First-principles data

Calculations on orthorhombic CaO3Zr (0 1 0) (space group Cmcm, #63) (film 5.2 angstroms in thickness) with r2SCAN+D3(BJ) yield an electron affinity of 1.07 eV.
With r2SCAN+SOC, we obtain for hexagonal Ca2RhZn3 (10-10) (space group P63/mmc, #194) (film 4.6 angstroms in thickness) (remark: doubtful: it includes the strain energy of another functional's geometry) a surface energy of 0.81 J/m².
With r²SCAN, we obtain for tetragonal In5PtZr (space group P4/mmm, #123) a lattice constant a of 4.627 Å and a lattice constant c of 7.254 Å.
In experiments on undoped Sr2SnO4 (Cmce), the optical gap is 4.6 eV (roughly, at an unstated temperature, by optical absorption). With HSE, we obtain for In substituting for Sn in Sr2SnO4 (space group Pbam) (1 in 4) a calculated widest gap near the Fermi level of 3.340 eV, a calculated gap between filled and empty levels of 0.081 eV, a net spin moment of the cell of 1 μB and a largest spin moment on one atom of 0.179 μB.
With r²SCAN, we obtain for substitutional C on the O site (site 4 of 4) in monoclinic LaO4Ta (substitution level 1/16) a net spin moment of the cell of 2 μB and a largest spin moment on one atom of 1.107 μB.
With r²SCAN, we obtain for tetragonal La2MgP2 (1 0 0) (space group P4/mbm, #127) (film 11.5 angstroms in thickness) a calculated band gap of 0.00 eV.
With r2SCAN+D3(BJ)+SOC, we obtain for trigonal Hf3S4Se2 (space group P31m, #157) an electron effective mass of 0.57 electron masses.
Calculations on the (001) surface of Ir4InSe8 (space group F-43m) (5.3 Å film) with GGA-PBEsol yield a density of states within about 0.2 eV of the Fermi level of 0.638 states/eV per atom.
Calculations on orthorhombic MoN3Y (1 0 0) (space group Ama2, #40) (film 3.7 angstroms in thickness) with r2SCAN+SOC yield an electron affinity of 2.81 eV.
Calculations on a film, in (100) orientation, of BaPd2Sb2 (around 7 angstroms thick, outermost palladium swapped out for copper) with vdW-DF3-opt1 yield a work function of 3.95 eV.
Calculations on tetragonal Pd2ScY (space group P4/mmm, #123) with PET-MAD-S 1.6 (machine-learned potential) yield a formation energy of -0.91 eV per atom.
With r2SCAN+SOC, we obtain for Bi substituting for Te (next to 1 Au and 2 Sb) in BaAuSbTe3 (space group P21/m) (1 in 12) a substitution energy of 1.01 eV.